First-principles data

Q: What does PBEsol give for the (010) surface of TaW intermetallic (space group P2/m) (15.9 Å thin film)?
A: The vacuum work function is 4.81 eV.

Q: What does PBEsol give for the (100) surface of BaPtSi3 (space group I4mm) (4.4 Å film)?
A: The vacuum work function is 3.56 eV.

Q: What does PBEsol give for a (100)-oriented FeTeSe surface (space group Pmn2_1) (3.7 Å thin film) (remark: doubtful)?
A: The vacuum work function is 4.74 eV.

Task: estimate the r2SCAN result for the (010) surface of palladium nickel germanide (PdNiGe2) (space group Pmc2_1) (18.0 Å thin film).
Answer: vacuum work function 4.25 eV

Q: What does r²SCAN+rVV10 give for the (100) surface of palladium nickel silicide (PdNiSi2) (space group Pmn2_1) (6.8 Å thin film)?
A: The vacuum work function is 4.75 eV.

Task: estimate the PBEsol result for the (010) surface of chromium iron boride (CrFeB2) (space group Pmc2_1) (8.1 Å thin film).
Answer: vacuum work function 4.61 eV

Task: estimate the r2SCAN result for the (010) surface of IrPd2NiGe2 (space group P21/m) (5.7 Å film).
Answer: vacuum work function 4.87 eV

Q: What does LDA give for the (100) surface of titanium ruthenium oxide (TiRuO4) (space group P-42_1m) (7.0 Å thin film)?
A: The vacuum work function is 6.50 eV.

Task: estimate the PBE result for a slab cut parallel to the (001) plane of titanium silicide (TiSi) (around 10 angstroms thick, outermost silicon swapped out for copper) (remark: doubtful).
Answer: vacuum work function 3.88 eV

Q: What does PBEsol give for a (001)-oriented MnP-type PdGe surface (6.3 Å thin film)?
A: The vacuum work function is 4.42 eV.

Q: What does PBEsol give for a 2D form of HfSTe (remark: doubtful)?
A: The vacuum work function is 4.66 eV.

Task: estimate the rev-vdW-DF2 result for a sheet of FeSe (space group P4/nmm) (4 layers) (remark: doubtful).
Answer: vacuum work function 4.56 eV
When FeSe (P4/nmm) is measured, the work function is 5.05 eV (on the (001) face, by laser photoemission, on a cleaved crystal).